DFT results

| Compound | Space group | Functional | Average volume per atom [Å³/atom] | measured |
|---|---|---|---|---|
| TiNb₃Te₃I₅ | Cm | r²SCAN+rVV10 | 29.9 | - |
| B33 ZrNi | Cmcm | DFT-PBEsol | 16.1 | volume = 16.65 Å³/atom (diffraction) |